1. EuMg2Sb2 (europium magnesium antimonide) (P-3m1, trigonal): r2SCAN+rVV10 (remark: the magnetic order is undecided) net moment 0.00 μB/atom; vs experiment: saturation moment per atom = 1.4 μB (trigonal CaAl2Si2-type, single crystal, in a saturating field, 1.8 K, isothermal magnetization up to 5.5 T)
2. LiInO2 (lithium indium oxide) (I41/amd, tetragonal): DFT (r2SCAN) density 5.86 g/cm³, energy above competing phases -44 meV/atom, cohesive energy 4.36 eV/atom
3. Ba(CN)2 (R-3m, rhombohedral): DFT (r2SCAN) volume 21.0 Å³/atom
4. TlCo2F6 (thallium cobalt fluoride) (Imma, orthorhombic): r2SCAN+U volume 15.1 Å³/atom
5. RbRh2Ge2 (rubidium rhodium germanide) (I4/mmm, tetragonal): DFT (r2SCAN) bulk modulus 36 GPa
6. ZnSnP2 (zinc tin phosphide) (P-4m2, tetragonal): r2SCAN+rVV10 volume 22.3 Å³/atom
7. Zr5As2Te4 (R-3m): r2SCAN+rVV10 volume 24.4 Å³/atom
8. Cs2RbAgF6 (cesium rubidium silver fluoride) (Fm-3m, cubic): r2SCANh calculated band gap 2.71 eV
9. AuGaP2S6 (R3, rhombohedral): DFT (r2SCAN) calculated least direct gap 1.54 eV
10. GdFeNi4 (P-6m2): DFT (r2SCAN) largest atomic moment 7.14 μB, magnetisation 0.38 T, size of the spin polarisation at Fermi level 56 %, lead of parallel spins over the best other order -25 meV per magnetic atom; vs experiment: GdFeNi4 (P6/mmm): saturation moment per atom = 0.542 μB
11. Mn3Se2S4 (P3m1, trigonal): r2SCAN+rVV10 volume 19.2 Å³/atom
12. Ca3Fe2O6 (calcium iron oxide) (I4/mmm, tetragonal), ion: Ca, by: vacancy: the learned potential PET-OMat (on structures that it relaxed and DFT didn't) migration barrier for Ca by vacancies, by a learned potential 0.64 eV